* GdSF (P4/nmm), (001) surface: r2SCAN surface energy σ 0.6 J/m^2
* TbMoFe11 (Imm2): r2SCAN G-modulus 77 GPa, tensile modulus 197 GPa
* Tl3SbBr6 (P21/c): HSE06+D3 theoretical min. direct gap 2.35 eV, theoretical E$_g$^SOC 1.94 eV, density 5.70 g cm⁻³, energy relative to the most stable decomposition products 20 meV per atom
* Ti$_2$AlSi$_3$ (titanium aluminum silicide) (Amm2): r²SCAN+rVV10 cell volume per atom 14 A^3/atom
* ordered Hg$_{0.2}$Cd$_{0.8}$Te (I$\bar{4}$), temperature: 300: Boltzmann equation in r²SCAN r2SCAN direction-averaged lattice thermal conductivity κ$_L$ at 300 K 1.56 W/m·K, worst-direction phonon thermal conductivity k$_{ph}$ at 300 K (Boltzmann transport, r2SCAN) 1.40 W/m·K, ratio of maximum to minimum directional lattice thermal conductivity at 300 K from the Boltzmann transport equation with the r2SCAN functional 1.17, average relative linewidth ⟨Γ/ω⟩ at 300 K from the r2SCAN phonon Boltzmann equation 4.09 %, proportion of κ$_L$ due to wave-like phonon tunnelling at 300 K (Boltzmann equation, r2SCAN) 6.85 %
* NaTe2IO8 (C2/c): r2SCAN G-modulus 29.7 GPa, tensile modulus 75.4 GPa
* gugiaite (Ca$_2$BeSi$_2$O$_7$): Boltzmann equation in the hybrid HSE06 proportion of lattice thermal conductivity due to interband phonon tunnelling at 300 K (Boltzmann transport, HSE06) 19.99 %, anisotropy factor κ$_{lat}$(max)/κ$_{lat}$(min) at T = 300 K from the BTE with the HSE06 hybrid functional 1.29, lattice thermal conductivity along the least conductive direction at 300 K (BTE, HSE06) 2.80 W/m·K, mean fractional phonon linewidth ⟨Γ/ω⟩ at T = 300 K from HSE06 2.9 %, orientationally averaged κ$_{ph}$ at T = 300 K from the BTE with HSE06 force constants 3.34 W/m·K
* ilmenite-type LiNbO$_3$ (R$\bar{3}$): HSE06 low-frequency dielectric constant 24 [measured: LiNbO3 (R3c): static permittivity = 28 (single crystal, along polar axis)]
* Ba$_2$GeP$_2$ (P2$_1$/c), temperature: 600: Boltzmann equation in the hybrid HSE06 orientationally averaged κ$_{ph}$ at T = 600 K from the BTE with HSE06 force constants 0.95 W/m·K, lattice thermal conductivity along the least conductive direction at 600 K (BTE, HSE06) 0.89 W/m·K, anisotropy factor κ$_{lat}$(max)/κ$_{lat}$(min) at T = 600 K from the BTE with the HSE06 hybrid functional 1.14, HSE06-BTE average phonon linewidth normalized by frequency at 600 K 4.16 %, proportion of lattice thermal conductivity due to interband phonon tunnelling at 600 K (Boltzmann transport, HSE06) 17.20 %
* KCa$_2$LaF$_8$ (potassium calcium lanthanum fluoride) (P4/mmm), temperature: 300, mass of: La, mass: 40.1: Boltzmann equation in r²SCAN, with La's mass set to 40.1 directionally averaged κ$_L$ at 300 K from the r2SCAN phonon BTE with one element's mass altered 3.78 W/m·K, largest principal value of the r2SCAN BTE lattice thermal conductivity tensor at 300 K with the mass of one element artificially altered 4.07 W/m·K, lattice thermal conductivity along the least conductive direction at 300 K (BTE, r2SCAN, one element's atomic mass modified) 3.64 W/m·K, lattice thermal conductivity anisotropy κ$_{max}$/κ$_{min}$ at 300 K with one element's mass changed (BTE, r2SCAN) 1.12, κ$_{lat}$ (avg., isotopically pure, 300 K, r2SCAN-BTE, mass of one element modified) 3.79 W/m·K, mean phonon Γ/ω at 300 K (r2SCAN BTE, atomic mass of one species altered) 4.41 %
* BeZnSi$_2$P$_4$ (I$\bar{4}$): r²SCANh net spin moment 0.0 μB/atom
* ordered Sb$_2$Se$_{1.5}$S$_{1.5}$ (P2$_1$/m): r²SCAN+rVV10 formation energy per atom -0.3 eV per atom
* SbSe2 (C2/m), gap: HSE06, wavelength: 589, thickness: 500: r2SCAN theoretical Kane energy E$_P$ of the lowest direct interband transition 1.29 eV
* La$_4$Rh$_3$Au intermetallic (Pmm2): r2SCAN formation energy per atom -0.8 eV per atom
* Zn$_3$Ti$_2$O$_7$ (zinc titanium oxide) (Cmc2$_1$), (001) face, another cut of the same face: r2SCAN (remark: may be polar) surface energy σ 2.3 J/m^2
* Sr$_2$CaSn$_5$ intermetallic (Cmcm): linear response in r²SCAN electron-phonon coupling constant λ (r2SCAN) 0.48
* La$_2$GaTe (lanthanum gallium telluride) (Cmcm): r²SCAN+rVV10 thermal-conductivity-weighted median phonon mean free path at 300 K from r2SCAN BTE calculations 23.3 nm, relative weight of four-phonon processes in the scattering of heat-conducting phonons at 300 K (r2SCAN Boltzmann transport) 10.9 %
* Sc$_7$V$_9$O$_{24}$ (scandium vanadium oxide) (P1): r²SCAN+U (remark: the magnetic order is undecided) net spin moment 0.5 μB/atom
* RbAu$_3$Sn$_4$ intermetallic (P4/mmm): phonons alone in PBEsol, at 300 K electronic mean free path ℓ at T = 300 K 7.0 nm
* Sr2Fe2O5 (Ima2): r²SCAN+U+rVV10 bulk modulus B 132 GPa
* 1T-VCl2 (P-3m1), (0001) surface: r²SCAN+rVV10 E$_{vac}$ − E$_{VBM}$ 5.4 eV
* Y$_2$PbTe (yttrium lead telluride) (R$\bar{3}$m): r²SCAN+rVV10 G-modulus 34 GPa, tensile modulus 86 GPa
* 3R-NbS$_2$, double counting: following, kelvin: 600: r²SCAN+DMFT at 600 K magnetic-ion PDOS normalized to the total DOS at the poorer DMFT gap edge (0 when the gap is absent or determined by a wide band) 0.00 %
* Ag2CdSiSeS3 (Cm): DD-r²SCANH with spin-orbit coupling DD-r²SCANH direct–fundamental gap difference E$_g$,dir − E$_g$ 0.15 eV
* brownmillerite-type Sr$_2$In$_2$O$_5$: the Bethe-Salpeter equation for an X-ray absorption spectrum (on r²SCAN's bands) (remark: at one of O's 3 sites) BSE absorption cross-section at the first O K-edge peak 1.54 Mb
* TaMo$_2$Be$_2$ intermetallic (P4/mbm): the bands' velocities (r²SCAN, with PBEsol's spin-orbit correction) Drude plasma energy at the r2SCAN level, with any correction for the spin-orbit interaction 4.05 eV
* (2$\bar{1}$$\bar{1}$1) NaNiIO$_6$ surface (P312), spin polarization neglected: r2SCAN (remark: may be polar) surface energy σ 1.1 J/m^2
* Cd2ZnSe3 (Imm2): HSEsol theoretical band gap 1.6 eV [measured: Cd2ZnSe3 (alloy, P63mc): band gap = 1.99 eV (295 K, photoluminescence)]
* (10$\bar{1}$1) AlB2-type ZrB$_2$ surface: r2SCAN electron work function 4.1 eV [measured: ZrB2 (P6/mmm): work function = 3.7 eV (probably effective work function, type uncertain, thermionic emission)]
* MnCoSn$_4$ intermetallic (I4/m): r²SCAN, with independent particles k$_{film}$(193 nm) 2.43, thin-film refractive index (n) at λ = 193 nm 0.77, layer thickness d (OD = 3, λ = 193 nm) 47 nm
* Ho2Be2SiO7 (P-421m): HSE06 (remark: 4f levels left out) theoretical min. direct gap 6.92 eV
* Cd$_3$Te$_2$S (Cc), temperature: 300, mass of: S, mass: 127.6: Boltzmann equation in r²SCAN, with S's mass set to 127.6 directionally averaged κ$_L$ at 300 K from the r2SCAN phonon BTE with one element's mass altered 3.96 W/m·K, largest principal value of the r2SCAN BTE lattice thermal conductivity tensor at 300 K with the mass of one element artificially altered 4.11 W/m·K, lattice thermal conductivity along the least conductive direction at 300 K (BTE, r2SCAN, one element's atomic mass modified) 3.85 W/m·K, lattice thermal conductivity anisotropy κ$_{max}$/κ$_{min}$ at 300 K with one element's mass changed (BTE, r2SCAN) 1.07, κ$_{lat}$ (avg., isotopically pure, 300 K, r2SCAN-BTE, mass of one element modified) 3.99 W/m·K, mean phonon Γ/ω at 300 K (r2SCAN BTE, atomic mass of one species altered) 2.22 %